YNi5 in P6/mmm, (10-11) surface, ending in half a plane of Ni over Ni and YNi2 by r2SCAN → electron work function 4.19 eV
filled skutterudite LaRu4As12 in Im-3, (211) surface, ending in As over LaRu2 by r2SCAN → electron work function 4.11 eV
Fe<sub>5</sub>B<sub>3</sub> in No. 140, (101)-oriented surface, outermost layer Fe, subsurface B and Fe by r2SCAN → electron work function 4.41 eV
B20 GaPd, (111)-oriented surface, outermost layer 3 Pd, subsurface 3 Ga by r2SCAN → electron work function 4.64 eV
B2 RhTi in No. 221, (100)-oriented surface, outermost layer Ti, subsurface Rh by r2SCAN → electron work function 4.10 eV
Al<sub>3</sub>Ga<sub>2</sub>Ba<sub>3</sub> in No. 194, (10-10)-oriented surface, outermost layer 2 Al, subsurface Ba<sub>2</sub>Ga<sub>2</sub>Al by r2SCAN → electron work function 3.09 eV
V<sub>2</sub>P (divanadium phosphide) in No. 62, (100)-oriented surface, outermost layer half a plane of P, subsurface V by r2SCAN → electron work function 4.50 eV
fcc palladium, (100)-oriented surface, outermost layer Pd, subsurface Pd by r2SCAN → electron work function 5.05 eV [experiment: work function = 5.65 eV ((100) face)]
orthorhombic molybdenum nickel boride, (001)-oriented surface, outermost layer half a plane of Mo, subsurface Mo by r2SCAN → electron work function 4.50 eV
Co2TiGa in Fm-3m, (100) surface, ending in 2 Co over TiGa by r2SCAN → electron work function 4.34 eV
ZrGeSb in P4/nmm, (100) surface, ending in ZrGeSb over ZrGeSb by r2SCAN → electron work function 4.14 eV
CrPrB<sub>4</sub> in No. 55, (110)-oriented surface, outermost layer PrB, subsurface B by r2SCAN → electron work function 2.98 eV
Nb<sub>7</sub>B<sub>6</sub>C<sub>3</sub> in No. 65, (001)-oriented surface, outermost layer Nb<sub>2</sub>B<sub>6</sub>C, subsurface Nb<sub>5</sub>C<sub>2</sub> by r2SCAN → electron work function 4.40 eV
GaPt<sub>3</sub> in No. 140, (001)-oriented surface, outermost layer 2 Pt, subsurface PtGa by r2SCAN → electron work function 5.28 eV
Tb3Ru2Ge3 in Cmcm, (010) surface, ending in 2 Tb over 2 Ge by r2SCAN → electron work function 2.91 eV
L21 TiRu<sub>2</sub>Ge, (111)-oriented surface, outermost layer half a plane of Ti, subsurface Ru by r2SCAN → electron work function 3.33 eV